First-principles data

Al$_4$ZnAs$_4$Se (space group R3m) by r2SCAN -> net magnetic moment μ 0.0 μB/atom
MgAgGe$_{22}$O$_{46}$ (space group P$\bar{1}$) by r2SCANh -> calculated E$_{gap}$ 2.0 eV
WCoTe$_4$(012) (space group Pmn2$_1$) by r2SCAN -> surface energy per unit area 0.1 J m⁻²
Nd$_8$BiO$_{32}$As$_7$ (space group P1) by r2SCAN (remark: 4f moments left out) -> net magnetic moment μ 0.0 μB/atom
CoRh2Zn (space group Fm-3m) by r2SCAN -> bulk modulus B$_0$ 211 GPa
Sr$_6$O$_5$S (space group C2/m) by r2SCAN -> E$_{form}$ -2.8 eV per atom
Al$_4$ThC$_4$ (space group P$\bar{3}$m1) by r2SCAN -> crystallographic density D$_x$ 5.43 g cm⁻³, E$_{compound}$ − E$_{competing}$ phases 82 meV per atom, cohesion energy 5.89 eV per atom
Li3Ga3N4 (space group I-42m) by HSE06 -> net magnetic moment μ 0.0 μB/atom
chalcopyrite copper aluminium ditelluride by r2SCAN -> calculated E$_{gap}$ 1.7 eV [observed: band gap 2.06 eV]
Lu2FeIr5B2 (space group P4/mbm) by r2SCAN -> shear modulus μ 110 GPa, Young's modulus 285 GPa
Sc$_2$Au$_3$LuO$_6$ (space group P6$_3$/mcm) by r2SCAN -> volume 14 Å³/atom
RhTaO4 (space group P-421m) by r2SCAN -> crystallographic density D$_x$ 8.59 g cm⁻³, cohesion energy 6.30 eV per atom